ZrHfRu2 (space group P4/mmm) / PBEsol / wavenumber of the lowest-lying optical phonon at the Brillouin zone centre (negative if imaginary): 100.7 1/cm / ρ_ph(300 K) in the ab plane: 6.398 micro-ohm cm / phonon-limited resistivity along the c axis at 300 K: 6.661 micro-ohm cm / electron-phonon coupling strength λ: 0.149 / electron MFP at 300 K: 36.20 nm
Cs₂HfCl₄Br₂ (space group C2/m, no. 12) / vdW-DF2 / wavenumber of the lowest-lying optical phonon at the Brillouin zone centre (negative if imaginary): 35.96 1/cm
Te₂Se (space group P6₃mc, no. 186), +1% uniaxial strain along [1-100] / rVV10 / wavenumber of the lowest-lying optical phonon at the Brillouin zone centre (negative if imaginary): 22.48 1/cm
SrAl₂HfO₆ (space group R3, no. 146) / MACE-MPA-0 (machine-learned potential) / wavenumber of the lowest-lying optical phonon at the Brillouin zone centre (negative if imaginary): 136.1 1/cm
Ca₃Cd₂Al (space group P4/mmm, no. 123) / PBEsol / wavenumber of the lowest-lying optical phonon at the Brillouin zone centre (negative if imaginary): 66.50 1/cm
YPd (space group Cmcm, no. 63), +2.4% uniaxial strain along [010] / PBEsol / wavenumber of the lowest-lying optical phonon at the Brillouin zone centre (negative if imaginary): 92.19 1/cm
Cd₂SnGeN₄ (space group I4̄, no. 82), on the lattice of Zn2SnGeN4 / r²SCAN / wavenumber of the lowest-lying optical phonon at the Brillouin zone centre (negative if imaginary): 83.30 1/cm
ScInAuAl (space group Pmmm, no. 47), on the lattice of ScInGaAl / PET-MAD-S 1.6 (machine-learned potential) / wavenumber of the lowest-lying optical phonon at the Brillouin zone centre (negative if imaginary): 52.66 1/cm
Mg₄IrCu (space group I422, no. 97) / HSE06 / wavenumber of the lowest-lying optical phonon at the Brillouin zone centre (negative if imaginary): 96.03 1/cm
Cd3ZnS2Te2 (space group P3m1) / r²SCAN / wavenumber of the lowest-lying optical phonon at the Brillouin zone centre (negative if imaginary): 24.13 1/cm
rhombohedral BaTiO₃ (space group R3m, no. 160), +1% biaxial strain in the (10-10) plane / r²SCAN / wavenumber of the lowest-lying optical phonon at the Brillouin zone centre (negative if imaginary): 136.9 1/cm / lattice thermal conductivity (κ_xx + κ_yy + κ_zz)/3 at 300 K: 5.958 W/m·K / κ_L perpendicular to c at 300 K: 6.217 W/m·K / c-axis phonon thermal conductivity κ_ph at T = 300 K: 5.440 W/m·K / mean phonon thermal conductivity κ_ph at 300 K, excluding phonon-isotope scattering: 5.981 W/m·K [expt.: unstrained BaTiO3 (P4mm): thermal conductivity = 4.8 W/(m K) (250 K), thermal conductivity = 4.2 W/(m K) (single crystal, in the basal plane, 295 K, scanning thermal microscopy), thermal conductivity = 2.6 W/(m K) (single crystal, along c, 295 K, frequency-domain thermoreflectance)]
BaSrAg4Ge2Si2 (space group Amm2), +1.5% biaxial strain in the (001) plane / SevenNet-l3i5 (machine-learned potential) / wavenumber of the lowest-lying optical phonon at the Brillouin zone centre (negative if imaginary): 37.33 1/cm
B2NP (space group Pmn21), -2.25% uniaxial strain along [010] / r²SCAN / wavenumber of the lowest-lying optical phonon at the Brillouin zone centre (negative if imaginary): 238.8 1/cm / lattice thermal conductivity (κ_xx + κ_yy + κ_zz)/3 at 300 K: 53.73 W/m·K / mean phonon thermal conductivity κ_ph at 300 K, excluding phonon-isotope scattering: 56.34 W/m·K
FrCsAt₂ (space group P4/mmm, no. 123) / r²SCAN / wavenumber of the lowest-lying optical phonon at the Brillouin zone centre (negative if imaginary): 29.36 1/cm / average high-frequency dielectric constant: 3.448 / zero-frequency electronic refractive index (directional average): 1.857 / birefringence (n_e − n_o): 0.000
BaZnAgGe₂ (space group I4̄m2, no. 119) / PET-OMAD-S (machine-learned potential) / wavenumber of the lowest-lying optical phonon at the Brillouin zone centre (negative if imaginary): 30.66 1/cm
In₃ScAl₂Sb₆ (space group Pmm2, no. 25) / PBEsol / wavenumber of the lowest-lying optical phonon at the Brillouin zone centre (negative if imaginary): 24.43 1/cm
BaMg4Sn2Si (space group P4/mmm) / HSE06 / wavenumber of the lowest-lying optical phonon at the Brillouin zone centre (negative if imaginary): 54.64 1/cm
In₃Al₂P₅ (space group Imm2, no. 44) / PET-MAD-S 1.6+D3(BJ) (machine-learned potential) / wavenumber of the lowest-lying optical phonon at the Brillouin zone centre (negative if imaginary): 59.26 1/cm / lattice thermal conductivity (κ_xx + κ_yy + κ_zz)/3 at 300 K: 23.34 W/m·K / mean phonon thermal conductivity κ_ph at 300 K, excluding phonon-isotope scattering: 23.39 W/m·K
Zn₂CdHgS₃Se (space group Pm, no. 6), +2.4% biaxial strain in the (001) plane / PET-OMAD-S (machine-learned potential) / wavenumber of the lowest-lying optical phonon at the Brillouin zone centre (negative if imaginary): 30.35 1/cm
Li₂CdSnTe₄ (space group I4̄2m, no. 121) / PBEsol / wavenumber of the lowest-lying optical phonon at the Brillouin zone centre (negative if imaginary): 36.05 1/cm
SrCa₃Sn₂O₈ (space group Pm, no. 6) / r²SCAN / wavenumber of the lowest-lying optical phonon at the Brillouin zone centre (negative if imaginary): 103.9 1/cm
Ca₃N₂ (space group P3̄m1, no. 164), -2.4% biaxial strain in the (10-10) plane / r²SCAN / wavenumber of the lowest-lying optical phonon at the Brillouin zone centre (negative if imaginary): 120.6 1/cm
LaCuC2 (space group Cmcm) / PBEsol / wavenumber of the lowest-lying optical phonon at the Brillouin zone centre (negative if imaginary): -200.6 1/cm
La4SiSeS2 (space group P2/m) / PET-OMat-S (machine-learned potential) / wavenumber of the lowest-lying optical phonon at the Brillouin zone centre (negative if imaginary): 81.11 1/cm
SnGe₇Si₄ (space group P1, no. 1), -0.8% biaxial strain in the (001) plane / MACE-MPA-0 (machine-learned potential) / wavenumber of the lowest-lying optical phonon at the Brillouin zone centre (negative if imaginary): 71.62 1/cm
Ta2CrIr (space group P4/mmm), -3.6% biaxial strain in the (001) plane, other dimensions held / HSE06 / wavenumber of the lowest-lying optical phonon at the Brillouin zone centre (negative if imaginary): 123.5 1/cm
HgPb₃Se₃Te (space group R3m, no. 160), at 6 GPa / GFN1-xTB (tight binding) / wavenumber of the lowest-lying optical phonon at the Brillouin zone centre (negative if imaginary): 22.32 1/cm
Mo₃In (space group P4/mmm, no. 123) / HSE12s / wavenumber of the lowest-lying optical phonon at the Brillouin zone centre (negative if imaginary): 124.9 1/cm
TiRuAl2 (space group F-43m) / LDA / wavenumber of the lowest-lying optical phonon at the Brillouin zone centre (negative if imaginary): 192.5 1/cm
Y₂VSbO₈ (space group I4̄m2, no. 119) / r²SCAN / wavenumber of the lowest-lying optical phonon at the Brillouin zone centre (negative if imaginary): 80.66 1/cm / lattice thermal conductivity (κ_xx + κ_yy + κ_zz)/3 at 300 K: 3.999 W/m·K / c-axis phonon thermal conductivity κ_ph at T = 300 K: 4.387 W/m·K
PbGe2Te3 (space group Cm) / PET-OMat-S (machine-learned potential) / wavenumber of the lowest-lying optical phonon at the Brillouin zone centre (negative if imaginary): 48.54 1/cm
InAsO₄ (space group I4₁/a, no. 88), on the lattice of BiAsO4 / r²SCAN / wavenumber of the lowest-lying optical phonon at the Brillouin zone centre (negative if imaginary): -51.09 1/cm